Simulation summary

Within G0W0 with spin-orbit coupling, Al2As4GeHg in #121 is found to have a theoretical VBM–CBM gap of 1.32 eV. Li4MgPd4Ga in Cmmm was studied in r²SCAN, where its theoretical VBM–CBM gap equals 0.00 eV. TlPrS2 in R-3m was studied in HSE (remark: 4f levels left out), where its theoretical VBM–CBM gap equals 2.15 eV. Within r²SCAN, BaB2O4 (barium metaborate) in #97 is found to have a theoretical VBM–CBM gap of 5.85 eV. Experimentally, BaB2O4 (β, R3c) has a band gap of 6.24 eV (single crystal, 298 K, indirect, optical absorption edge). Within HSE, Bi3Ca2F20K3Sr2 in #35 is found to have a theoretical VBM–CBM gap of 6.10 eV. InTa4S8 in R3m was studied in HSE, where its theoretical VBM–CBM gap equals 0.59 eV. ordered V2W0.5Mo1.5O11 in #9 was studied in r²SCAN+U, where its theoretical VBM–CBM gap equals 1.61 eV. BaCaGaO3ScSn in #129 was studied in r²SCAN, where its theoretical VBM–CBM gap equals 0.00 eV. VMoO5 (vanadyl molybdate) in #85 was studied in r²SCAN+U+rVV10, where its theoretical VBM–CBM gap equals 1.81 eV. When it is measured, the band gap is 1.6 eV (photoacoustic spectroscopy). CuHf5Sn3 in #193 was studied in r²SCAN, where its theoretical VBM–CBM gap equals 0.00 eV. Ru3IrB4 in P-6m2 was studied in r²SCAN, where its theoretical VBM–CBM gap equals 0.00 eV. Within HSE, MoO15TaTcW2 in #2 is found to have a theoretical VBM–CBM gap of 2.69 eV. Within HSEsol, CdCu16PoSi7Te32Zn7 in #111 is found to have a theoretical VBM–CBM gap of 1.06 eV. Within HSE, Ca4O6Ru in #167 is found to have a theoretical VBM–CBM gap of 1.92 eV. InGaO3 in Pna21 was studied in HSE, where its theoretical VBM–CBM gap equals 3.31 eV. As measured, InGaO3 (β-Ga2O3 type, C2/m) has a band gap of 3.3 eV (approximate). Within HSE, As2Ge2O7 in #2 is found to have a theoretical VBM–CBM gap of 5.18 eV. Within GW (G0W0 from r²SCAN), Y2O2(CN2) (yttrium oxide carbodiimide) in #164 is found to have a theoretical VBM–CBM gap of 5.92 eV. Ga12O17 in C2/m was studied in HSE, where its theoretical VBM–CBM gap equals 3.60 eV. Within HSE, MgZnAl4As4Te2 in Pmn21 is found to have a theoretical VBM–CBM gap of 2.32 eV. Bi3S6Sb in #6 was studied in r²SCAN, where its theoretical VBM–CBM gap equals 1.10 eV. Al4Cd5S11 in #5 was studied in HSE, where its theoretical VBM–CBM gap equals 3.20 eV. Within evGW0, Bi2Te3 (dibismuth tritelluride) in #166 is found to have a theoretical VBM–CBM gap of 1.21 eV. As measured, it has a band gap of 0.13 eV (tetradymite-type, 300 K). Within r²SCAN+rVV10, CuTi4Se8 in P-3m1 is found to have a theoretical VBM–CBM gap of 0.00 eV. Within r²SCAN+rVV10, La3OSc in #221 is found to have a theoretical VBM–CBM gap of 0.00 eV.